DFT results

Calculations on F₆Mn₂V (P4₂/mnm) (transition: Néel) with r2SCAN+U+rVV10 fit to orders, Monte Carlo yield a Néel temperature from energy mapping of 43 K.
Calculations on Tl2NiMnCl6 (P4/mbm) (transition: Néel) with r2SCAN+U fit to orders, Monte Carlo yield a Néel temperature from energy mapping of 229 K.
With r2SCAN+U fit to orders, Monte Carlo, we obtain for F₅Fe₃O₂ (Cmmm) a Néel temperature from energy mapping of 538 K.
With r2SCAN+U fit to orders, Monte Carlo, we obtain for CsFe2F7 (P4/mmm) a Néel temperature from energy mapping of 296 K.
Calculations on CoF₃ (cobalt trifluoride) (C222₁) (transition: Néel) with r2SCAN+U fit to orders, Monte Carlo yield a Néel temperature from energy mapping of 308 K. Experimentally, CoF3 (R-3c) has a Néel temperature of 460 K.
With r2SCAN fit to orders, Monte Carlo, we obtain for HO₂SrV (P4/mmm) (transition: Néel) a Néel temperature from energy mapping of 429 K. Experimentally, HO2SrV (P4/mmm) has a Néel temperature of 378 K.
Calculations on Na2RuTaO6 (P21/c) (transition: Néel) with r2SCAN fit to orders, Monte Carlo yield a Néel temperature from energy mapping of 201 K.
Calculations on CoF₂ (cobalt(II) fluoride) (P4₂/mnm) with r2SCAN+rVV10 fit to orders, Monte Carlo yield a Néel temperature from energy mapping of 32 K. Experimentally, it has a Néel temperature of 38 K (tetragonal).
Calculations on KNiCoF6 (Pmmm) with r2SCAN+U fit to orders, Monte Carlo yield a Néel temperature from energy mapping of 359 K.
With r2SCAN+U fit to orders, Monte Carlo, we obtain for α-ferric oxide (transition: Néel) a Néel temperature from energy mapping of 784 K. When it is measured, the Néel temperature is 950 K (α, to weak ferromagnet).
Calculations on CdCrF₅Ga (Pmmm) (transition: Néel) with r2SCAN+U fit to orders, Monte Carlo yield a Néel temperature from energy mapping of 23 K.
Calculations on BaMn2Bi2 (I4/mmm) (transition: Néel) with r2SCAN+rVV10 fit to orders, Monte Carlo yield a Néel temperature from energy mapping of 462 K. When it is measured, the Néel temperature is 387.2 K (by neutron diffraction, on a single crystal).